DFT results

Crystal & Symmetry & Case & experiment & Functional & Remark & V/N [Å^3/atom] \\
\hline
Ag$_2$GeS$_3$TeZn & Cm, no. 8 & - & - & r²SCAN & - & 23.4 \\
AlAs$_2$Ga$_2$N & I$\bar{4}$m2, no. 119 & at 2.5 gigapascals & - & PET-OMat-S (machine-learned potential) & - & 18.5 \\
FeGeRuTi & F$\bar{4}$3m, no. 216 & uniaxially strained by -1.5% along [001] & - & HISS & - & 12.5 \\
PbSe$_2$Te$_2$Zn$_3$ & Pm, no. 6 & - & - & r²SCAN & - & 28.4 \\
CaYSn2 & P4/mmm & - & - & HSEsol & - & 26.4 \\
Al$_4$Ga$_2$GeLa$_4$Sn & Imm2, no. 44 & - & - & HSE06 & - & 24.8 \\
Mo$_2$Ta$_3$Ti & P4/mmm, no. 123 & - & - & SCAN & - & 16.7 \\
AlNbO$_4$ & P2$_1$2$_1$2, no. 18 & - & - & r²SCAN & - & 10.2 \\
GaHfTa & P4/nmm, no. 129 & - & - & SevenNet-l3i5 (machine-learned potential) & - & 18.7 \\
orthorhombic Cu$_2$S$_4$SiZn & - & - & volume 18.26 Å³/atom (296 K, diffraction) & HSE06 & - & 18.3 \\
BaO$_3$PbPt & C2/m, no. 12 & - & - & MACE-MPA-0 (machine-learned potential) & - & 17.6 \\
S$_2$Sc$_2$Se & Immm, no. 71 & - & - & HSE06 & - & 22.8 \\
3R-S$_2$W & - & - & volume 17.74 Å³/atom (diffraction) & r2SCAN+D3(BJ)+SOC & - & 18.0 \\
As$_2$Bi$_6$La$_3$Sb & C2/m, no. 12 & biaxial ε$_∥$ = -1%, (010) plane & - & HSE06 & - & 28.4 \\
Al$_2$GaInPSb$_3$ & Amm2, no. 38 & - & - & GGA-PBEsol & - & 28.0 \\
Y2Pt3PdSi2 & P3m1 & - & - & r²SCAN & - & 18.1 \\
Ta2NbAsP2 & Amm2 & - & - & rev-vdW-DF2 & - & 16.5 \\
Sr2ZnTe2F2 & P-4m2 & - & - & GGA-PBEsol & - & 23.3 \\
RhW & Pmma, no. 51 & - & - & PET-OMAD-S (machine-learned potential) & - & 14.4 \\
Ti2CSi & P63/mmc & +0.5% biaxial strain in the (0001) plane & - & SCAN & - & 12.9 \\
Hf2ZnN & P63/mmc & - & - & GGA-PBEsol & - & 15.3 \\
F$_6$HfRb$_2$ & Fm$\bar{3}$m, no. 225 & - & F6HfRb2 (P-3m1): volume 17.43 Å³/atom (diffraction) & GGA-PBEsol & - & 18.8 \\
Al$_3$CoTa$_2$ & R$\bar{3}$m, no. 166 & at 10 gigapascals & - & GGA-PBEsol & - & 13.7 \\
BeHgMnSe$_3$ & Imm2, no. 44 & - & - & HSE06 & not the ground state & 23.8 \\